Computed values

SrSnO3 (R-3, #148) by PBEsol => average volume per atom 14.6 Å³ per atom [experiment: SrSnO3 (Pnma): volume 13.07 Å³/atom (diffraction)]
Co2PdPtNi2 (P3m1, #156), uniaxially strained by +0.8% along [0001] by SevenNet-0 (machine-learned potential) => average volume per atom 12.7 Å³ per atom